Crystal, Symmetry, Case, Theory, Remark, Result, experiment
monoclinic Sn₅Si₃Ge₂, "Cm, no. 8", -, r2SCAN meta-GGA, -, formation energy 0.12 eV/atom, -
tetragonal Zr₈Si, "I4/mmm, no. 139", -, DFT (PBEsol), -, theoretical band gap 0.00 eV, -
tetragonal Ta₅VMo₄, "P4/mmm, no. 123", "(110)-oriented surface, 9.0 Å slab", r2SCAN meta-GGA, -, work function 4.70 eV, -
MnO2, Fd-3m, -, r2SCAN meta-GGA, not the ground state, largest spin moment on one atom 2.711 μB, MnO2 (P42/mnm): ordered moment = 2.34 μB (for Mn)
D019 Ni₃Al, -, "neutral Al-on-Ni antisite, Ni-rich limit, 24-atom supercell", TM, doubtful: it includes the strain energy of another functional's geometry, formation energy 0.77 eV, -
cubic TiTaNbIr, "F-43m, no. 216", "(110)-oriented surface, 8.9 Å slab", HSE06 hybrid DFT, -, work function 4.51 eV, -
orthorhombic TlNiO₃, "Pnma, no. 62", "(001)-oriented surface, 7.8 Å slab", r2SCAN meta-GGA, -, density of states within about 0.2 eV of the Fermi level 0.141 states/eV per atom; spin polarisation near the Fermi level 81.85 %; largest spin moment on one atom 1.017 μB, -
CsCrSe2, R-3m, -, DFT-LDA, -, largest spin moment on one atom 3.442 μB, -
sigma-Ni₂P₂O₇, "P2₁/c, no. 14", "neutral O monovacancy (site 1 of 4), supercell of 44 atoms", r2SCAN meta-GGA, not the ground state, mean outward shift of the defect site's first shell of neighbours -0.395 Å; largest shift of a host atom 0.395 Å, -
WMoSSe3, P21/m, "sheet, 1 layer", rVV10, -, formation energy -0.54 eV/atom, -
hexagonal ZrAuIn, "P6₃/mmc, no. 194", -, SevenNet-0 (machine-learned potential), -, elastic constant C44 7.21 GPa; Poisson's ratio (Hill average) 0.470; longitudinal speed of sound in a polycrystal 3.202 km/s; transverse speed of sound in a polycrystal 0.760 km/s; elastic Debye temperature 93.63 K, -
tetragonal NbRu₅NiAl₅, "I-4m2, no. 119", "neutral Al monovacancy (site 1 of 3), supercell of 24 atoms", r2SCAN meta-GGA, -, density of states within about 0.4 eV of the Fermi level 0.619 states/eV per atom, -
tetragonal Ba₈SbAs₃H₄, "I4mm, no. 107", -, HSE06 hybrid DFT, -, volume 29.5 Å³/atom, -
orthorhombic SrAu₂SnS₄, "I222, no. 23", "(100)-oriented surface, 16.2 Å slab", DFT (PBEsol), -, electron affinity 4.56 eV, -
hexagonal LaCo₂, "P6/mmm, no. 191", -, PBEsol+SOC, -, "density of states within about 0.2 eV of the Fermi level 1.006 states/eV per atom; largest spin moment on one atom 0.769 μB; largest orbital moment on one atom, in size 0.058 μB", -
orthorhombic AgAlSe₂, "Fdd2, no. 43", -, DFT (PBEsol), -, volume 24.1 Å³/atom, AgAlSe2 (I-42d): volume = 23.83 Å³/atom (diffraction)
monoclinic Sn₃Si₅, "Pm, no. 6", "neutral O at an interstitial site, supercell of 32 atoms", HSE06 hybrid DFT, -, theoretical widest gap near the Fermi level 0.828 eV; theoretical gap between filled and empty levels 0.828 eV, -
rhombohedral TiSnPtS₆, "R3, no. 146", "isolated sheet, 2-layer", DFT-LDA, -, cleavage energy 0.29 J/m2, -
VWSn, I4/mmm, "(110) surface, 4.5 Å film", WC, doubtful: it includes the strain energy of another functional's geometry, surface energy 2.05 J/m2, -
tetragonal BaMgAg₂In, "I-4m2, no. 119", -, r2SCAN+SOC, doubtful: it includes the strain energy of another functional's geometry, formation energy -0.30 eV/atom, -
monoclinic YPtSi₂, "P2₁/m, no. 11", -, HSE06 hybrid DFT, -, density of states within about 0.4 eV of the Fermi level 0.271 states/eV per atom, -
rhombohedral PdTe, "R3m, no. 160", "(11-20)-oriented surface, 16.6 Å slab", vdW-DF-cx, -, work function 4.77 eV, -
PdAu, C2/m, "neutral O interstitial, 36-atom cell", DFT (PBEsol), -, density of states within about 0.4 eV of the Fermi level 0.808 states/eV per atom, -
orthorhombic CdHg₃ZnSe₅, "Imm2, no. 44", -, Stillinger-Weber (force field), -, volume 26.9 Å³/atom, -